Calculated properties

We ran MACE-MPA-0 (machine-learned potential) on a neutral vacancy on the Se sublattice in 1T-TiSe2 (selenium-rich, 27 atoms/cell) (remark: doubtful: it includes the strain energy of another functional's geometry) and found that its E_f is 1.51 eV. When a sheet of α-GeSe (space group Pnma) (1 layer) is calculated with HSE06@PBE, the ionisation energy is 4.75 eV. When GeSe (orthorhombic (GeS-type, Pnma)) is measured, the ionisation energy is 5.47 eV (photoemission). We ran PW91 on hexagonal close-packed Pd (10-10) (slab thickness = 9.4 Å) and found that its E_vac − EF is 5.23 eV. As measured, Pd (fcc, Fm-3m) has a work function of 5.12 eV. We ran DFT-PBE on ordered Ba0.5Sr0.5TiO3 (space group Cm) (remark: doubtful: it includes the strain energy of another functional's geometry) and found that its ΔHf is -3.09 eV per atom. We ran HSE06@PBE on the (11-20) surface of MgZnO2 (space group R3m) (4.9 Å film) and found that its calculated bandgap is 3.68 eV. Measurements on Mg0.5Zn0.5O (alloy) find a band gap of 4.5 eV (film, metastable solid solution). We ran DFT-PBEsol on Ni2Pd3VSi2Ge (space group Pm) and found that its calculated density is 8.581 g/cm^3, its average nearest-neighbor distance is 2.381 Å, its unit cell dimension a is 6.158 Å, its unit cell dimension b is 3.477 Å, its cell parameter along the c axis is 6.356 Å and its lattice angle β of the conventional cell is 118.8 degrees. We ran rev-vdW-DF2 on Zn incorporated on the Al sublattice in AgSb2AlTe5 (space group P3m1) (1 out of 4) and found that its density of electronic states g(E) within roughly 0.4 eV on either side of the Fermi level is 0.290 states/eV per atom. When GeSi5 (11-20) (space group P3m1) (slab thickness 7.8 Å, H-passivated) is calculated with DFT-PBE, the EA is 3.49 eV. When the (11-20) surface of Hg2SSe (space group P3m1) (8.5 Å film) is calculated with HSEsol, the EA is 4.57 eV. We ran PET-OMAD-S (machine-learned potential) on Y incorporated on the Mg sublattice (site 1 of 3) in ordered Mg0.375Zn0.625O (space group P3m1) (1 out of 9) and found that its substitution energy E_sub is -0.76 eV. We ran r²SCAN+rVV10 on ordered Hf0.5Ti0.5GeSi (110) (space group F222) (slab thickness = 6.4 Å) and found that its surface energy is 1.79 J/m^2. When the (010) surface of Zn3STe2 (space group Cm) (6.3 Å film) is calculated with PET-MAD-S 1.6 (machine-learned potential), the surface energy is 0.39 J/m^2. We ran DFT-PBE on ordered Ga0.5In0.5As0.125P0.375Sb0.5 (space group P3m1) and found that its formation energy referenced to the P3m1 phases of GaInAsSb and GaInPSb is 0.274 meV atom⁻¹. When L10 NiCu (110) (slab thickness = 15.7 Å) is calculated with PET-OMat-S (machine-learned potential), the surface energy is 2.04 J/m^2. We ran DFT-r2SCAN on WMoN2 (space group Pmc21) and found that its unit cell dimension a is 2.851 Å, its unit cell dimension b is 5.017 Å and its cell parameter along the c axis is 5.658 Å. We ran SCAN on ordered Na0.5Li0.5SbSe2 (010) (space group Cm) (slab thickness = 8.6 Å) and found that its EA is 4.58 eV. We ran PBE0@PBE on CdS (space group I-4m2) (with -0.5% equibiaxial strain applied parallel to (001)) and found that its calculated largest Eg near the Fermi energy is 2.596 eV and its calculated E_gap (HOMO-LUMO) is 2.596 eV. Experiment gives unstrained CdS (wurtzite, P63mc) a band gap of 2.42 eV (at Γ). When ZnLiP (space group F-43m) is calculated with DFT-PBEsol, the unit cell dimension a is 5.661 Å. When it is measured, a = 5.78 Å (antifluorite type). When In8P6AsSb (space group Cm) is calculated with DFT-PBE, the ΔHf is -0.20 eV per atom. We ran DFT (LDA) on In substituting for Al (site 1 of 3) in Al2O3 (space group R-3) (1 in 16) and found that its unit cell dimension a is 4.847 Å, its cell parameter along the c axis is 13.40 Å, its mean dopant–neighbour distance over the 6 closest atoms is 2.087 Å and its change in cell volume per atom is 3.394 %. We ran r²SCAN+rVV10 on a 2D sheet of BiSbSeTe2 (space group C2/m) (1L nanosheet) and found that its ionisation energy is 5.29 eV. When tetragonal InLiO2 (100) (slab thickness = 8.7 Å) is calculated with DFT-r2SCAN, the EA is 3.24 eV. When neutral C in an interstitial position in rock salt ScN (space group Fm-3m) (scandium-rich, 54 atoms/cell) is calculated with DFT-PBE, the E_f is 4.61 eV. When B8N4As3P (space group R3m) is calculated with SevenNet-0 (machine-learned potential) (remark: doubtful: it relaxed to a cell whose proportions differ from the given one's by over 8%), the modulus of rigidity (Hill average) is 97.05 GPa, the E_VRH is 259.7 GPa, the elastic tensor component C11 is 433.9 GPa, the elastic tensor component C12 is 290.3 GPa, the elastic tensor component C13 is 119.2 GPa and the elastic tensor component C33 is 492.9 GPa. When AuCuSn8 (space group C222) is calculated with DFT-PBE, the density of electronic states g(E) within roughly 0.2 eV on either side of the Fermi level is 0.447 states/eV per atom. We ran HSEsol on ordered Hf0.5Zr0.25Ti0.25O2 (space group I-42m) and found that its calculated largest Eg near the Fermi energy is 5.017 eV and its calculated E_gap (HOMO-LUMO) is 5.017 eV. When beta-SiC (110) (slab thickness 9.2 Å, H-passivated) is calculated with WC, the EA is 3.17 eV. We ran DFT-PBE on ordered In0.2Al0.8 (space group I4/mmm) and found that its unit cell dimension a is 2.968 Å, its cell parameter along the c axis is 21.22 Å, its calculated density is 3.957 g/cm^3, its average nearest-neighbor distance is 2.877 Å and its minimum nearest-neighbour distance is 2.854 Å. We ran DFT-PBEsol on ordered CuIn0.5Al0.5O2 (010) (space group C2/m) (slab thickness = 7.6 Å) and found that its surface energy is 0.96 J/m^2. When RhTe2 (space group Pnnm) is calculated with DFT-PBEsol, the density of electronic states g(E) within roughly 0.2 eV on either side of the Fermi level is 0.744 states/eV per atom. We ran DFT-PBE on Zn incorporated on the Ga sublattice in GaBP2 (space group P-4m2) (1 out of 8) and found that its unit cell dimension a is 3.483 Å, its cell parameter along the c axis is 5.215 Å, its mean dopant–neighbour distance over the 4 closest atoms is 2.302 Å and its change in cell volume per atom is -0.567 %. When scheelite-type ZrSiO4 (001) (slab thickness = 5.2 Å) is calculated with DFT-PBE (remark: doubtful: it includes the strain energy of another functional's geometry), the surface energy is 0.78 J/m^2.